1. cubic barium indium rhenium oxide Ba2InReO6 in No. 225: DFT (PBEsol) lattice constant a 8.203 Å [expt.: a = 8.258 Å]
2. monoclinic barium titanium aluminum oxide BaTi2AlO6 in No. 8: HSE12 (remark: doubtful) calculated widest gap near the Fermi level 2.404 eV
3. orthorhombic bismuth indium sulfide Bi3InS6 in No. 36, P substitutional on S (P_S) (site 1 of 4), 1 in 24: HSE06 hybrid DFT calculated widest gap near the Fermi level 0.953 eV, calculated gap between filled and empty levels 0.927 eV, net spin moment of the cell 1 μB, largest spin moment on one atom 0.445 μB
4. tetragonal intermetallic SrLaY2Co in No. 123, neutral Y-on-Sr antisite (Y_Sr), 30-atom cell, from the pure elements: SOGGA (remark: doubtful: it includes the strain energy of another functional's geometry) defect formation energy 0.22 eV